Computed values

Within DFT (PBEsol), orthorhombic Hf₃TiO₈ [C222, no. 21] is found to have a cell volume per atom of 13.2 Å3/atom.
tetragonal mercury(II) bromide [P4₂/nmc, no. 137] was studied in r2SCAN+D3(BJ), where its cell volume per atom equals 33.0 Å3/atom. Measurements on HgBr2 (Cmc21) find a volume of 32.73 Å³/atom (diffraction).
Al2CS [P3m1] was studied in PET-OMAD-S (machine-learned potential), where its cell volume per atom equals 15.4 Å3/atom.
Within revTPSS, SrZrN2 [R-3m] is found to have a cell volume per atom of 14.6 Å3/atom.